How well do first-principles methods describe Pb2OF2 (P42/nmc)?

Volume: lab: 19.02 Å³/atom (diffraction) | calculated: r2SCAN+rVV10 18.63 Å³/atom; HSE 19.86 Å³/atom; r²SCAN 19.24 Å³/atom; GGA-PBE 20.68 Å³/atom; GGA-PBEsol 18.97 Å³/atom; SevenNet-0 (machine-learned potential) 20.72 Å³/atom; SevenNet-l3i5 (machine-learned potential) 20.74 Å³/atom